Computed values

compound & space group & case & functional & n$_{BSE}$(589 nm) & observed \\
\hline
monoclinic ordered Sr$_{0.5}$Ca$_{0.5}$I$_{2}$ & P2/m & - & HSE06+BSE & 2.123 & - \\
monoclinic Zn$_{2}$As$_{2}$O$_{7}$ (zinc pyroarsenate) & C2/m & at 15 GPa & HSE06+BSE & 1.896 & - \\
tetragonal AgBS$_{2}$ & I-42d & - & HSE06+BSE & 2.818 & - \\
tetragonal ordered Hf$_{0.75}$Zr$_{0.25}$O$_{2}$ & P-4m2 & (100) biaxial strain, ε = -1.5% & HSE06+BSE & 2.288 & - \\
tetragonal CsNaS & P4/nmm & - & HSE06+BSE & 2.258 & - \\
tetragonal ordered AgBr$_{0.5}$I$_{0.5}$ & P4$_{2}$cm & - & G0W0+BSE & 2.231 & - \\
monoclinic ZnGeO$_{3}$ (zinc metagermanate) & C2/c & - & G0W0+BSE & 1.898 & - \\
tetragonal SrIn$_{2}$S$_{4}$ (strontium thioindate) & I422 & - & HSE06+BSE & 2.601 & - \\
GaAl4N5 & I4/m & - & HSE06+BSE & 2.345 & - \\
tetragonal AuAlSe$_{2}$ & P4$_{2}$/m & using the AgAlSe$_{2}$ cell parameters & HSE06+BSE & 2.498 & - \\
Ruddlesden-Popper dibarium stannate & - & - & HSE06+BSE & 2.133 & - \\
rhombohedral InGaZnO$_{4}$ (indium gallium zinc oxide) & R3m & at 2.5 GPa & G0W0+BSE & 2.015 & - \\
tetragonal GaAl$_{2}$N$_{3}$ & P4/nmm & at 5 GPa & HSE06+BSE & 2.327 & GaAl2N3 (alloy, P63mc): refractive index = 2.211 (film, along c, prism coupling at 632.8 nm) \\
BiBr3 & C2/m & - & HSE06+BSE & 2.604 & - \\
monoclinic Ga$_{3}$SiCN$_{3}$ & Pm & - & HSE06+BSE & 2.439 & - \\
CdCl2 & P42/mnm & - & HSE06+BSE & 2.050 & CdCl2 (R-3m): refractive index = 1.85 (at 589 nm, middle principal value) \\
ScInAlN3 & P3m1 & -2.25% uniaxial strain along [1-100] & HSE06+BSE & 2.829 & - \\
trigonal BeZnSe$_{2}$ & P3m1 & - & HSE06+BSE & 2.711 & - \\
monoclinic SrAl$_{2}$O$_{4}$ (strontium monoaluminate) & C2 & (010) biaxial strain, ε = +1.5% & HSE06+BSE & 1.757 & unstrained SrAl2O4 (P21): refractive index = 1.663 (at 589 nm, greatest principal value) \\
tetragonal ordered TlCd$_{0.5}$Zn$_{0.5}$F$_{3}$ & P4/mmm & at 2 GPa & HSE06+BSE & 1.948 & - \\
wurtzite magnesium selenide & P6$_{3}$mc & (10-10) biaxial strain, ε = +2.4% & G0W0+BSE & 2.248 & unstrained MgSe (phase not stated): refractive index = 2.44 (at 589 nm) \\
orthorhombic ordered Sn$_{0.5}$Si$_{0.5}$O$_{2}$ & Cmmm & at 15 GPa & G0W0+BSE & 1.837 & - \\
B2NP & I-42d & -2.4% biaxial strain in the (001) plane & HSE06+BSE & 2.752 & - \\
hexagonal NaLuO$_{2}$ & P6$_{3}$/mmc & +1% axial strain in the [1-100] direction & HSE06+BSE & 1.994 & - \\